Computed values

WMoN2 [Pmm2, #25], (100) biaxial strain, ε = -3% / r2SCAN meta-GGA / energy relative to the unstrained cell 46.47 meV/atom / mean in-plane stress, positive in tension -25.40 GPa
MgAgZnPb [F-43m, #216] / optB88-vdW / computed band gap 0.0 eV
SnSiO4 [Pmn21, #31], (001) biaxial strain, ε = +1% / rigid-ion Morse (force field) / volume 10 Å³ per atom
GePb2C2 [R3m, #160] / optB88-vdW (remark: doubtful: it includes the strain energy of another functional's geometry) / energy of formation 0.8 eV per atom
YRh3C [Pm-3m, #221], uniaxially strained by +3% along [111] / DFT-LDA (remark: without LO-TO splitting) / top optical phonon 419 cm⁻¹
zinc blende indium monoantimonide [F-43m, #216] / revTPSS / energy relative to the wurtzite structure -9.80 meV/atom
hafnium(IV) silicate [Cmmm, #65], -3% equibiaxial strain in (001), other strain components zero / DFT (PBE) (remark: without LO-TO splitting) / top optical phonon 918 cm⁻¹ [experiment: unstrained HfSiO4 (I41/amd): highest zone-centre phonon = 1022 cm⁻¹ (powder, Raman spectroscopy)]
ZrSSe, sheet / DFT (PBEsol) (remark: doubtful) / ionization potential 5.7 eV